## Rb2Ag2SeTe (P-6m2), biaxially strained by -1% in the (10-10) plane
PET-MAD-S 1.6 (machine-learned potential) results
frequency of the lowest Γ-point optical mode (negative values denote imaginary frequencies): 40.32 cm-1

## intermetallic PtIr2Cu3 (P-6m2)
r2SCAN meta-GGA results
remark: without LO-TO splitting
ω_max(Γ): 237 cm-1

## ScNaSSe (R3m), with the lattice vectors of ScAgSSe
HSE06 hybrid DFT results
computed band gap: 2.72 eV

## intermetallic Nb3Mo (Fm-3m)
SOGGA results
B_0: 210 GPa
measured: Nb0.75Mo0.25 (alloy, Im-3m): bulk modulus = 188.8 GPa (298 K, ultrasonic pulse superposition)

## lutetium niobate (F-43m)
BEEF-vdW results
remark: doubtful
hole conductivity effective mass (directional harmonic mean): 2.080 m₀

## MgYZn2Pb (I-4m2)
PET-OMat-S (machine-learned potential) results
frequency of the lowest Γ-point optical mode (negative values denote imaginary frequencies): 51.55 cm-1

## SrCaMg4Zn2Sn2 (Amm2)
r2SCAN+D3(BJ) results
average DOS within approximately ±0.2 eV of the Fermi level: 0.357 states/eV per atom

## ScSbSeTe2 (C2/m)
rVV10 results
hole conductivity effective mass (directional harmonic mean): 0.322 m₀

## intermetallic SrNiAuAg (R3m)
r2SCAN meta-GGA results
remark: without LO-TO splitting
ω_max(Γ): 203 cm-1

## BiSbNb2O8 (Cm)
DFT (PBEsol) results
hole conductivity effective mass (directional harmonic mean): 2.379 m₀
highest Γ-point phonon frequency of the simulation cell: 880.4 cm-1

## Ba2CdO3 (barium cadmium oxide) (Immm), with the lattice vectors of Sr2CdO3
GW (G0W0 from r2SCAN) results
computed E_g^dir: 3.654 eV

## Ge5Sn3 (R3m)
optB88-vdW results
computed band gap: 0.00 eV

## HgPbS2 (mercury lead sulfide) (P-4m2), at a pressure of 2 GPa
HSE06 hybrid DFT results
computed E_g^dir: 1.638 eV

## MgHfAg4 (Cmmm)
r2SCAN meta-GGA results
volume: 18.0 Å^3/atom

## intermetallic Mo3Co (Cmmm)
DFT-LDA results
enthalpy of formation: 0.04 eV per atom

## intermetallic VPd7 (I4/mmm), uniaxially strained by -1% along [110]
r2SCAN meta-GGA results
mean transverse strain ε_trans: 0.319 %

## SnGeO4 (I-4m2)
PET-OMat-S (machine-learned potential) results
average κ_L at room temperature: 9.281 W m-1 K-1
in-plane (⊥ c) lattice thermal conductivity at room temperature: 9.110 W m-1 K-1
lattice thermal conductivity parallel to c (300 K): 9.623 W m-1 K-1
average lattice thermal conductivity of the isotopically pure crystal at room temperature: 9.383 W m-1 K-1

## BaPbCdO2Cl2 (Cm)
r2SCAN meta-GGA results
hole conductivity effective mass (directional harmonic mean): 2.072 m₀

## intermetallic Pd8Zn (I4/mmm)
optPBE-vdW results
average DOS within approximately ±0.2 eV of the Fermi level: 1.324 states/eV per atom

## rock-salt InAs (Fm-3m), +2% biaxial strain in the (001) plane, other dimensions held
AM05 results
average DOS within approximately ±0.2 eV of the Fermi level: 0.612 states/eV per atom
Fermi velocity averaged over the Fermi surface: 8.002 10⁵ m/s

## HfVWSi6 (hafnium vanadium tungsten silicide) (Fmm2)
PET-MAD-S 1.6 (machine-learned potential) results
volume: 13.9 Å^3/atom

## NiPtBr6 (nickel platinum bromide) (R-3)
optB86b-vdW results
remark: not the ground state
magnetization M: 0.26 μ_B/atom

## IrCuAl4 (P4/mcc)
PET-MAD-S 1.6 (machine-learned potential) results
volume: 15.5 Å^3/atom

## ZnCdGa4O8 (zinc cadmium gallium oxide) (C2/m), under +2.4% shear between [001] and [010]
r2SCAN meta-GGA results
frequency of the lowest Γ-point optical mode (negative values denote imaginary frequencies): 77.04 cm-1
relative permittivity ε_r (electronic contribution, averaged over directions): 4.161
static refractive index n(0) averaged over directions: 2.040